First-principles data

Task: estimate the HSE result for GaAlN2 (P4/nmm) (+4.5% shear strain between [110] and [001]).
Answer: calculated lowest direct bandgap 3.409 eV

Q: What does PET-OMAD-S (machine-learned potential) give for Ga4SrZn (P6/mmm, No. 191) (remark: without LO-TO splitting)?
A: The highest-frequency Γ mode without LO–TO splitting is 176 cm-1.

Q: What does r²SCAN give for AlIn3P3Sb (Pmm2, No. 25) (lattice parameters set to In3AlAs3Sb values)?
A: The min. optical phonon freq. at Γ (imag. as negative) is 64.03 cm-1.

Task: estimate the r²SCAN result for MnPbRb2S4 (I-42m, No. 121) (remark: not the ground state).
Answer: net magnetic moment μ 0.00 Bohr magnetons per atom

Task: estimate the GGA-PBEsol result for AlBN2 (Pmn21, No. 31) (biaxially strained by -0.5% in the (001) plane).
Answer: V/N 7.9 Å³/atom

Task: estimate the PET-OMat-S (machine-learned potential) result for B2GaInN4 (I-42m, No. 121) (biaxially strained by +0.8% in the (110) plane).
Answer: isotropic average of the lattice thermal conductivity tensor at room temperature 20.73 W/(m K) and directionally averaged lattice thermal conductivity at room temperature without isotope scattering 20.96 W/(m K)

Task: estimate the WC result for ordered Mg0.8Zn0.2Se (I4/m, No. 87).
Answer: effective mass of electrons 0.29 m_0

Task: estimate the GGA-PBEsol result for ordered Mg0.75Hg0.25O (C2/m, No. 12).
Answer: formation energy per atom -2.05 eV/atom

Q: What does rSCAN give for wurtzite SiGe (P63mc)?
A: The V/N is 21.4 Å³/atom.

Q: What does rVV10 give for MoNbTiZn (P4mm, No. 99) (-3% uniaxial deformation along [001], cell otherwise fixed)?
A: The average DOS within approximately ±0.2 eV of the Fermi level is 0.836 states/eV per atom, the avg. Fermi velocity vF is 2.845 10⁵ m/s, the ΔE vs. the undeformed cell is 11.58 meV atom⁻¹ and the longitudinal stress in uniaxial tension (+) or compression (−) is -7.216 GPa.

Q: What does r²SCAN give for MoTa5 (P4/mmm, No. 123)?
A: The crystal density is 15.76 g/cc, the mean nearest-neighbor separation is 2.813 Å, the a-axis length is 3.265 Å, the lattice constant c is 9.892 Å and the Ta-site bond distance averaged over the first neighbor shell is 2.943 Å.

Task: estimate the PET-OMAD-S (machine-learned potential) result for Ba2Ca2OP2 (I4/mmm, No. 139).
Answer: V/N 24.9 Å³/atom

Task: estimate the r²SCAN result for AlIn3GeO8 (Cm) (on the lattice of AlGa3GeO8).
Answer: min. optical phonon freq. at Γ (imag. as negative) 51.91 cm-1, average high-frequency dielectric constant 3.841 and polarization-averaged long-wavelength refractive index 1.960

Task: estimate the MS-PBEl result for In2O3 (Pbcn, No. 60) (biaxially strained by +3% in the (001) plane).
Answer: calculated band gap Eg 0.96 eV
In the lab, unstrained In2O3 (Ia-3) shows a band gap of 2.8 eV (indirect).

Task: estimate the mBEEF result for Cd2HgS2Te (Imm2).
Answer: calculated band gap Eg 0.57 eV

Q: What does SCAN give for LuRbS2 (P63/mmc, No. 194)?
A: The V/N is 25.8 Å³/atom.
When LuRbS2 (R-3m) is measured, the volume is 26.25 Å³/atom (293 K, diffraction).